Simulation summary

1. trigonal WSiC$_2$ (P3m1, no. 156), P = 8 GPa: PET-OMat-S (machine-learned potential) average volume per atom 11 Å^3/atom
2. tetragonal Hg$_3$S$_2$Se (I-4m2, no. 119): DFT-LDA (remark: doubtful) Hill shear modulus 14.50 GPa, isotropic Young's modulus in the Voigt–Reuss–Hill (VRH) scheme 40.36 GPa, C$_{11}$ 89.13 GPa, C$_{12}$ 41.31 GPa, C$_{13}$ 56.92 GPa, C$_{33}$ 72.02 GPa
3. YScN2 (P4/mmm): rSCAN wavenumber of the lowest-lying optical phonon at the Brillouin zone centre (negative if imaginary) -106.8 cm⁻¹
4. trigonal Na$_3$TaNb$_2$O$_9$ (P-3m1, no. 164), +1% biaxial strain parallel to (0001): GGA-PBE ΔE vs. the undeformed cell 2.207 meV atom⁻¹, average of the two in-plane principal stresses (tension taken as positive) 2.922 GPa
5. NiAs-type CuSn: CHGNet 0.3.0 (machine-learned potential) wavenumber of the lowest-lying optical phonon at the Brillouin zone centre (negative if imaginary) 63.61 cm⁻¹
6. monoclinic GeSi$_{11}$ (Cm, no. 8): GGA-PBEsol (remark: doubtful) effective mass of electrons 0.27 m0
7. InGa5SbAs5 (P3m1): PBE+D3 (remark: doubtful: it includes the strain energy of another functional's geometry) E$_{form}$ -0.3 eV atom⁻¹
8. rhombohedral TiSi$_3$O$_8$ (R3m, no. 160), +1.12% [0001]/[1-100] shear strain: GGA-PBE hole eff. mass (directional harmonic avg.) 1.453 m0
9. monoclinic Ga$_2$Al$_2$P$_3$As (Pm, no. 6), uniaxial strain ∥ [100]: +3.6%: GGA-PBEsol maximum distance from Ga to its first-shell neighbors 2.470 Å, mean strain normal to the load axis -0.838 %
10. trigonal Cs$_4$BiTaBr$_{12}$ (P-3m1, no. 164): PET-MAD-S 1.6+D3(BJ) (machine-learned potential) bulk modulus 11 GPa
11. C15 ScAl$_2$ (Fd-3m, no. 227): GGA-PBEsol bulk modulus 93 GPa
12. hexagonal MoReSe$_4$ (P-6m2, no. 187), P = 1.5 GPa: optB88-vdW DOS near E$_F$ (about ±0.2 eV) 0.523 states/eV per atom
13. Ba2CaV2O8 (R-3m): PBE+U maximum site-projected spin moment 0.000 Bohr magnetons
14. ilmenite-type zinc tin trioxide (R-3, no. 148), +2% biaxial strain parallel to (0001): HSE calculated min. direct gap 3.096 eV [measured: unstrained ZnSnO3 (R-3): optical gap 3.7 eV (at an unstated temperature, by optical absorption)]
15. ZnHfO3 (Cm): RPBE (remark: doubtful) hole eff. mass (directional harmonic avg.) 1.166 m0
16. monoclinic TaNbO$_5$ (Cm, no. 8): r²SCAN average volume per atom 14 Å^3/atom
17. InScNP (P3m1): r²SCAN E$_{form}$ -0.8 eV atom⁻¹
18. Sc2InAlN4 (P2/m): DFT-LDA lattice parameter along the a axis 5.307 Å, b-axis lattice constant 3.134 Å, unit-cell parameter c 5.430 Å, mass density 5.618 g/cm³, average nearest-neighbor distance ⟨d$_{NN}$⟩ 2.161 Å, β (conventional cell) 109.7 °
19. cubic zinc(II) sulfide, +1.5% [110]/[001] shear strain: WC ΔE vs. the undeformed cell 0.524 meV atom⁻¹, τ$_{shear}$ 0.595 GPa
20. Ti2Ga (P63/mmc): DFT-LDA DOS near E$_F$ (about ±0.2 eV) 1.216 states/eV per atom
21. SnPtS4 (P2/m), -1.5% biaxial strain in the (001) plane: PBE+D3(BJ) average volume per atom 20 Å^3/atom
22. cubic NaLiO (F-43m, no. 216): MACE-MPA-0+D3(BJ) (machine-learned potential) average volume per atom 11 Å^3/atom
23. TaW2N3 (I4/mmm): GGA-PBE DOS near E$_F$ (about ±0.2 eV) 0.555 states/eV per atom
24. rhombohedral MgZn$_3$S$_3$Se (R3m, no. 160), uniaxial strain ∥ [1-100]: +1.5%: PET-OMAD-S (machine-learned potential) ΔE vs. the undeformed cell 1.081 meV atom⁻¹, uniaxial stress (tension positive) 1.138 GPa
25. tausonite (strontium titanium oxide), optimized from Pm-3m input geometry: DFT-LDA average volume per atom 12 Å^3/atom [measured: volume 11.91 Å³/atom (diffraction)]
26. tetragonal PbSn$_4$SeTe$_4$ (I4/mmm, no. 139), +1% biaxial strain parallel to (001): MACE-MPA-0 (machine-learned potential) ΔE vs. the undeformed cell 2.017 meV atom⁻¹, average of the two in-plane principal stresses (tension taken as positive) 0.977 GPa
27. hexagonal pentatantalum trisilicide: revPBE DOS near E$_F$ (about ±0.4 eV) 0.626 states/eV per atom
28. orthorhombic GaB$_3$N$_2$As$_2$ (Pmm2, no. 25), P = 4 GPa: rVV10 average volume per atom 13 Å^3/atom
29. tetragonal AgO$_4$I (I-42m, no. 121), -1% biaxial strain parallel to (001): MACE-MPA-0+D3(BJ) (machine-learned potential) (remark: doubtful: it relaxed to a cell whose proportions differ from the given one's by over 8%) average volume per atom 17 Å^3/atom [measured: unstrained AgO4I (I41/a): volume 14.51 Å³/atom (diffraction)]
30. trigonal Pb$_2$Ge$_5$Si$_5$ (P3m1, no. 156), -0.8% biaxial strain parallel to (0001): r²SCAN DOS near E$_F$ (about ±0.4 eV) 0.093 states/eV per atom, ΔE vs. the undeformed cell 1.587 meV atom⁻¹, average of the two in-plane principal stresses (tension taken as positive) -1.215 GPa
31. hexagonal LaGa$_2$ (P6/mmm, no. 191), +1% biaxial strain parallel to (0001): revPBE+D3(BJ) DOS near E$_F$ (about ±0.2 eV) 0.497 states/eV per atom, mean carrier speed at the Fermi energy 5.199 10⁵ m/s, ΔE vs. the undeformed cell 2.564 meV atom⁻¹, average of the two in-plane principal stresses (tension taken as positive) 1.711 GPa
32. trigonal HgZn$_2$SeTe$_2$ (P3m1, no. 156), +4.5% biaxial strain parallel to (10-10): GGA-PBEsol average volume per atom 30 Å^3/atom